1. wurtzite CdS in P63mc: HSE06@PBE calculated electronic band gap 2.13 eV [experimental value: band gap = 2.42 eV (hexagonal)]
2. Nb2O5 in Pmmn: SevenNet-l3i5+D3(BJ) (machine-learned potential) cell volume per atom 14.5 Å³ per atom [experimental value: Nb2O5 (C2/c): volume = 11.91 Å³/atom (diffraction)]
3. fcc Mo: DFT-PBEsol average DOS within approximately ±0.2 eV of the Fermi level 1.224 states/eV per atom, mean Fermi speed 5.559 10⁵ m/s
4. Co4HfZrSi4 in No. 65, +1.5% uniaxial strain parallel to [010]: DFT-PBE cell volume per atom 13.5 Å³ per atom
5. NaLaHf2O6 in No. 225, at p = 12 GPa: DFT-HSE06 calculated electronic band gap 4.73 eV
6. Sn2HfS6 in No. 164: HSE06@PBE calculated electronic band gap 1.93 eV
7. TaNbV2N4 in No. 6: PET-OMat-S (machine-learned potential) compression modulus 330 GPa
8. Zn4S3O in No. 8, biaxially strained by +1.2% in the (010) plane: PBE+D3(BJ) harmonic average of the effective mass of holes over crystal directions 0.385 m_e, elastic strain energy 2.058 meV/atom, average of the two in-plane principal stresses (tension taken as positive) 1.680 GPa
9. AgCo3 in No. 47: DFT-PBE magnetization M 1.25 μB/atom
10. InSbSe2Te in No. 160, keeping the BiSbSe2Te lattice: PBE+D3(BJ) wavenumber of the lowest-lying optical phonon at the Brillouin zone centre (negative if imaginary) 37.40 1/cm
11. InGa5P6 in No. 8: PBE+rVV10L (remark: doubtful: it includes the strain energy of another functional's geometry) formation energy per atom -0.36 eV atom⁻¹
12. CaSiN2 in No. 187: DFT-PBEsol (remark: doubtful: it includes the strain energy of another functional's geometry) formation energy per atom 0.75 eV atom⁻¹
13. W3MoO12 in No. 99, biaxially strained by +0.8% in the (001) plane: PET-OMat-S (machine-learned potential) cell volume per atom 14.5 Å³ per atom
14. MnHfO3 in No. 161: DFT (LDA) (remark: not the ground state) magnetization M 1.00 μB/atom
15. Cd2SiMoO7 in No. 8, -3% uniaxial strain parallel to [010]: GW (G₀W₀@PBE) calculated minimum direct band gap 4.382 eV
16. Mo3ReS5Se3 in No. 156: LAK average DOS within approximately ±0.4 eV of the Fermi level 0.144 states/eV per atom, spin polarization near EF 75.52 %, highest spin moment of any atom 1.075 Bohr magnetons
17. rock-salt BaSe in Fm-3m, +0.75% biaxial strain in the (001) plane: PBE+D3(BJ) elastic strain energy 1.238 meV/atom, average of the two in-plane principal stresses (tension taken as positive) 0.720 GPa
18. HfZrO4 in P-4m2, +3% uniaxial strain along [110]: GW (G₀W₀@PBE) calculated minimum direct band gap 5.659 eV
19. α-quartz SiO2, biaxially strained by +3% in the (0001) plane: DFT-PBE static dielectric constant 4.5 [experimental value: unstrained SiO2 (quartz, P3121): static permittivity = 4.52]
20. LiNaO2 in No. 123: DFT-PBEsol (remark: without LO-TO splitting) maximum zone-center phonon frequency (no LO-TO splitting) 433 1/cm
21. In2SeS, atomically thin sheet: DFT-PBE wavenumber of the lowest-lying optical phonon at the Brillouin zone centre (negative if imaginary) 38.83 1/cm
22. TiSnO4 in Pnc2: PET-OMAD-S (machine-learned potential) cell volume per atom 11.1 Å³ per atom
23. BaTiO2S in P4/mmm: DFT-HSE06 calculated minimum direct band gap 1.720 eV
24. Cu2NiSe3 in No. 187, at p = 1.5 GPa: DFT-r2SCAN (remark: doubtful) magnetization M 0.18 μB/atom
25. Cd3BiNAs2 in P-6m2: DFT-r2SCAN cell volume per atom 26.5 Å³ per atom
26. WMoS4, atomically thin sheet, biaxial strain ε∥ = +0.75%: RPBE ionization potential (IP) 5.56 eV
27. ZnSiO3 in Ibam, +1.5% uniaxial strain along [100], other dimensions held: DFT-PBEsol harmonic average of the effective mass of holes over crystal directions 1.566 m_e, elastic strain energy 1.318 meV/atom, uniaxial stress σ (positive in tension) 2.020 GPa
28. AlZn in P4/mmm: DFT (LDA) formation energy per atom 0.09 eV atom⁻¹
29. ferroelectric orthorhombic ZrO2, -1.5% uniaxial strain parallel to [010]: rigid-ion Morse (force field) elastic strain energy 3.289 meV/atom, uniaxial stress σ (positive in tension) -6.079 GPa
30. GeSi4 in No. 12, ε = +3% along [010], all other strain components zero: DFT-PBE harmonic average of the effective mass of holes over crystal directions 0.188 m_e, elastic strain energy 9.491 meV/atom, uniaxial stress σ (positive in tension) 4.752 GPa
31. NaAuRe2O8 in No. 82, at p = 4.5 GPa: DFT-r2SCAN cell volume per atom 12.8 Å³ per atom
32. ScNbO2 in No. 166: MACE-MPA-0 (machine-learned potential) cell volume per atom 11.3 Å³ per atom